DFT results

compound; space group; system; method; remark; result; measured
vacancy-ordered double perovskite Rb2SnBr6; Fm-3m; -; PBE0; -; calculated band gap 3.25 eV; -
rock-salt CsH; Fm-3m; -; HSEsol; -; bulk modulus 10 GPa; bulk modulus 7.6 GPa (X-ray diffraction)
Tl3AsS4 fangite; -; -; vdW-DF2; -; calculated band gap 1.47 eV; band gap 1.8 eV
NH6AsO4; I-42d; -; GGA-PBE; -; energy of formation -0.89 eV/atom; formation enthalpy -1059.8 kJ/mol (single crystal, 298.15 K)
PbTaSe2; P-6m2, #187; -; OFR2; -; "lattice constant a 3.434 Å; lattice constant c 9.314 Å"; a = 3.45, c = 9.35 Å (alpha phase, hexagonal, X-ray diffraction)
Tl2Cu2SnS4; Ibam; on the r2SCAN structure; CAM-B3LYP; -; calculated least direct gap 4.11 eV; -
cerium tritelluride; Cmcm, #63; -; r2SCAN+rVV10; -; energy of formation -1.18 eV/atom; -
dimanganese trioxide; Pbca, #61; -; r2SCAN+U; -; volume 10.6 Å³/atom; volume 10.44 Å³/atom (diffraction)
tetragonal CsAuCl3 perovskite; -; -; HSE06+D3; -; "lattice constant a 7.395 Å; lattice constant c 10.830 Å"; a = 7.495, c = 10.88 Å (tetragonal distorted perovskite, powder X-ray diffraction)
RbOs2O6; Fd-3m; -; PBE0; -; volume 14.3 Å³/atom; volume 14.34 Å³/atom (2 K, diffraction)
CaCl2-type CaBr2; Pnnm; -; HSE06+D3; -; calculated least direct gap 5.87 eV; -
pyrite-type nickel disulphide; -; -; PBE+U; -; "elastic constant C33 141 GPa; elastic constant C44 55.6 GPa; elastic constant C66 55.6 GPa"; -
1T-chromium ditelluride; -; -; GGA-PBE; -; "longitudinal speed of sound 2.78 km/s; transverse speed of sound 1.50 km/s; Debye temperature 162 K"; -
monoclinic double perovskite Sr2YbNbO6; -; -; B3LYP; of the electrons alone, at long wavelengths; "refractive index 2.01; birefringence 0.00773"; -
zincblende gallium monoarsenide; -; -; AM05; without LO-TO splitting; top optical phonon 261 cm-1; highest zone-centre phonon 267.5 cm⁻¹ (zone-centre TO phonon)
orthorhombic terbium manganite; -; -; PBE+U; of the electrons alone, at long wavelengths; "refractive index 2.51; birefringence 0.106"; -
Y5Sn3; P63/mcm; -; PBE+D3; -; volume 27.7 Å³/atom; volume 28.03 Å³/atom (diffraction)
cerium(III) nitride; Fm-3m, #225; -; rev-vdW-DF2; -; spin moment of Ce 0.28 μB; -
CsYHgSe3; Cmcm, #63; -; LAK; -; volume 33.1 Å³/atom; volume 30.65 Å³/atom (153 K, diffraction)
delafossite PdCrO2; -; -; vdW-DF3-opt2; -; "isotropic shear modulus 63.6 GPa; isotropic Young's modulus 170 GPa; isotropic Poisson's ratio 0.340; elastic constant C11 219 GPa; elastic constant C12 102 GPa; elastic constant C13 147 GPa"; -
cubic sodium chlorate; -; -; PBE+D3; -; "elastic constant C33 54.9 GPa; elastic constant C44 12.3 GPa; elastic constant C66 12.3 GPa"; C44 11.7 GPa (single crystal, 293 K, ultrasonic)
rocksalt rubidium iodide; Fm-3m, #225; -; PBE0; -; Debye temperature 109 K; Debye temperature 100.8 K (rock salt, from elastic constants)
cubic BAs; F-43m; on the r2SCAN structure; TASK; -; calculated band gap 1.58 eV; band gap 1.81 eV (cubic)
GdRh; Pm-3m, #221; -; DFT-LDA; -; "spin moment of Gd 6.92 μB; spin moment of Rh 0.00 μB"; -